Within PBEsol, Mg2 Pt2 Rh1 (112) (I4/mmm) is found to have a work function φ of 4.4 eV.
Cs2 Cu2 O6 Si1 Ti1 (010) (P2/c) was studied in HSE06, as a correction to r²SCAN+rVV10, where its HSE06-calculated ionization energy (IE) equals 2.31 eV and its E$_{vac}$ − E$_{CBM}$ (HSE06, most stable face) equals -0.43 eV.
Within the study of adsorption in HSE06 (starting from r²SCAN's structures), Ba1 O5 Pd1 Sm2 (101) (P4/mbm) is found to have a HSE06 adsorption energy of CO of -2.03 eV.
Within r2SCAN, Ni1 Tb1 Zn1 (Pnma) is found to have a K$_0$ of 95 GPa.
Nb6O (C2/m) was studied in r2SCAN, where its volume equals 16 A^3/atom.
Within r2SCAN, Be1 Ga2 O8 Si2 (100) (I4$_1$/acd) (a different cut) (remark: may be polar) is found to have a γ$_{surf}$ of 2.3 J m-2.
Within r²SCAN+U+rVV10, brucite-type manganese(II) hydroxide is found to have a rigidity modulus of 33 GPa and an E-modulus of 83 GPa.
Ge2 Mg1 Rh3 (101) (Pnma) was studied in r2SCAN, where its γ$_{surf}$ equals 1.5 J m-2.
Within r²SCAN+rVV10, La4 Sb8 Zn3 (I$\bar{4}$2m) is found to have a K$_0$ of 61 GPa.
Within r²SCAN+rVV10, Pt11 Sn12 Te12 Zn1 (P1) is found to have an E$_f$ of -0.5 eV/atom.
Hf4 Na1 P7 U2 (P6$_3$/mmc) was studied in r2SCAN (remark: the magnetic order is undecided), where its largest atom-resolved magnetic moment equals 2.08 μ_B, its saturation magnetisation μ_0M_s equals 0.00 T, its absolute spin polarisation at the Fermi level equals 0.00 % and its ferromagnetic stabilization energy relative to the lowest competing magnetic order equals -1 meV per magnetic atom.
Within r2SCAN, Cd1 N2 Ni6 Sn1 (Fm$\bar{3}$m) is found to have a volume of 11 A^3/atom.
In experiments on Na2AgSb (Cmcm), the volume is 26.50 Å³/atom (diffraction). Within r²SCAN+rVV10, Na2AgSb (Cmcm) is found to have a volume of 26 A^3/atom.
Au2 Ta1 (Immm) was studied in r2SCAN, where its magnetization M equals 0.0 μ_B/atom.
Within r2SCAN, Al2 Co2 Ge1 (P$\bar{3}$m1) is found to have an E$_f$ of -0.3 eV/atom.
Cs1 Cu1 S7 Te1 (C2) was studied in r²SCAN+rVV10, where its magnetization M equals 0.0 μ_B/atom.
Within r²SCAN+U+rVV10, CsMoReO7 (Cc) is found to have a K$_0$ of 31 GPa.
Within r2SCAN, TlLuZnS3 (Cmcm) is found to have an E$_f$ of -1.4 eV/atom.
Within vdW-DF-cx, I9 Rb3 Rh2 (R3m) is found to have an E$_f$ of -0.8 eV/atom.
Interstitial H in Ge2P2Se6 (R-3) was studied in r²SCAN+rVV10, against HSE06's band edges, where its donor ionisation energy (E$_C$ − E$_D$) equals 1.24 eV, its acceptor level above the VBM equals 0.32 eV, its depth of the deepest CTL from the closest band edge equals 0.32 eV and its E$_f$(H_i⁺) at the VBM referenced to H$_2$(g) equals 1.01 eV.
Ba7CuIr8F48 (P1) was studied in r2SCAN (remark: the magnetic order is undecided), where its magnetization M equals 0.1 μ_B/atom.
Sr2Pd14C (P3m1) (no spin) was studied in r2SCAN, where its E$_f$ equals -0.2 eV/atom.
Within r²SCAN+rVV10, SnTcSb10As12Te36 (Pm) is found to have a K$_0$ of 26 GPa.
Within r²SCAN+rVV10, Bi1 Mo2 O10 (P2$_1$/m) (remark: the magnetic order is undecided) is found to have a largest atom-resolved magnetic moment of 0.30 μ_B, a saturation magnetisation μ_0M_s of 0.06 T and a ferromagnetic stabilization energy relative to the lowest competing magnetic order of 0.0 meV per magnetic atom.